First-principles data

Within PBE+D3(BJ), As2 Cl2 Ge1 Si1 (#5) is found to have a shortest distance from Cl to its first shell of neighbours of 2.093 Å and a longest distance from Cl to its first shell of neighbours of 2.093 Å.

NiPt (P-3m1) was studied in PBEsol, where its density of states within about 0.2 eV of the Fermi level equals 1.889 states/eV per atom, its mean Fermi velocity equals 2.352 10⁵ m/s, its spin polarisation near the Fermi level equals -71.76 %, its largest spin moment on one atom equals 0.796 μB, its Drude plasma energy (mean over directions) equals 6.424 eV and its Drude plasma energy (in the basal plane) equals 6.733 eV. In experiments on Ni0.5Pt0.5 (alloy, Fm-3m), the ordered moment is 0.28 μB (for Ni, magnetic diffuse neutron scattering).

Within PET-OMAD-S (machine-learned potential), C3Si2 (R3m) (+1% biaxial strain in the (0001) plane) is found to have a volume of 10 Å³/atom.

Within optB88-vdW, 2H-WSe₂ (-1.2% isotropic strain within the (0001) plane) (remark: without LO-TO splitting) is found to have a highest zone-center phonon frequency of 299 cm-1. In the lab, unstrained WSe2 (P63/mmc) shows a highest zone-centre phonon of 310 cm⁻¹ (resonant Raman scattering).

As1 Co1 (#194) was studied in r²SCAN+rVV10 (remark: doubtful: it includes the strain energy of another functional's geometry), where its formation energy equals -0.2 eV/atom. Measurements on As1 Co1 (CoP type, Pnma) find a formation enthalpy of -13.6 kcal/mol (298 K).

Mo3 N4 Ta1 (#166) was studied in PBE, where its density of states within about 0.2 eV of the Fermi level equals 0.663 states/eV per atom.

Cd5 S6 Zn1 (#156) (+1% isotropic strain within the (0001) plane) was studied in PBEsol, where its energy relative to the unstrained cell equals 1.433 meV/atom and its mean in-plane stress, positive in tension equals 0.960 GPa.

Pb2 S1 Se1 (#123) was studied in PET-OMAD-S (machine-learned potential), where its formation energy equals -0.5 eV/atom.